Simulation summary

1. TlO(OH) in Pnma: r2SCAN+rVV10 enthalpy of formation -0.93 eV/atom
2. AlSi<sub>2</sub>C<sub>2</sub>N in Pmn2<sub>1</sub>: r²SCAN enthalpy of formation -0.70 eV/atom
3. LaCoN<sub>2</sub> in I-42d: r²SCAN enthalpy of formation -0.58 eV/atom
4. Ge<sub>4</sub>SbTe<sub>3</sub> in R-3m: r2SCAN+rVV10 enthalpy of formation 0.01 eV/atom
5. Zr<sub>3</sub>Au<sub>4</sub>Sn<sub>4</sub> in P-43m: r²SCAN enthalpy of formation -0.49 eV/atom
6. AgIn(CO<sub>3</sub>)<sub>2</sub> in R-3: r2SCAN+rVV10 enthalpy of formation -1.42 eV/atom
7. TaNbS<sub>4</sub> in Pm: r2SCAN+rVV10 enthalpy of formation -1.22 eV/atom
8. rocksalt LaS: r2SCAN+rVV10 enthalpy of formation -2.47 eV/atom; vs experiment: formation enthalpy = -472 kJ/mol (298 K, solution calorimetry)
9. V<sub>5</sub>W<sub>3</sub>O<sub>20</sub> in P1: r2SCAN+U enthalpy of formation -2.29 eV/atom
10. BaYGaTaN<sub>3</sub> in P2<sub>1</sub>/m: r²SCAN enthalpy of formation -1.35 eV/atom
11. Ni<sub>8</sub>RhGa in Cmmm: r²SCAN enthalpy of formation -0.10 eV/atom
12. GaAlN<sub>2</sub> in F-43m: r²SCAN enthalpy of formation -1.12 eV/atom
13. BiSI in P-3m1: rev-vdW-DF2 enthalpy of formation -0.42 eV/atom; vs experiment: BiSI (Pnma): formation enthalpy = -121.2 kJ/mol (powder, 298 K, EMF with an ionic-liquid electrolyte)
14. Pt<sub>2</sub>Nb<sub>11</sub>N<sub>10</sub> in R3m: r²SCAN enthalpy of formation -1.19 eV/atom
15. ScTiRu<sub>4</sub>AlSi in P4/mmm: r²SCAN enthalpy of formation -0.77 eV/atom
16. Pb<sub>7</sub>PdTi<sub>16</sub>O<sub>40</sub> in Amm2: r2SCANh enthalpy of formation -2.79 eV/atom
17. Hf2PbN in P6_3/mmc: r²SCAN enthalpy of formation -0.94 eV/atom
18. InAlSi<sub>2</sub>Se<sub>6</sub> in P4/mbm: r2SCAN+rVV10 enthalpy of formation -0.60 eV/atom
19. ThAu<sub>2</sub>InAl in P4/nmm: r²SCAN enthalpy of formation -0.69 eV/atom
20. Rb<sub>2</sub>Si<sub>4</sub>O<sub>9</sub> in P6<sub>3</sub>/m: r²SCAN enthalpy of formation -2.85 eV/atom; vs experiment: Rb2Si4O9 (phase not stated): formation enthalpy = -2.978 eV/atom (298 K)
21. LaHfN<sub>2</sub> in P6<sub>3</sub>/mmc: r²SCAN enthalpy of formation -1.62 eV/atom
22. Ti<sub>9</sub>Pt<sub>7</sub>N<sub>2</sub> in Pm-3m: GGA-PBEsol enthalpy of formation -1.06 eV/atom
23. Ni<sub>29</sub>Al<sub>5</sub>P<sub>5</sub> in Pmmm: r²SCAN enthalpy of formation -0.45 eV/atom
24. LuMg<sub>2</sub>SbO<sub>6</sub> in R-3: r²SCAN enthalpy of formation -2.72 eV/atom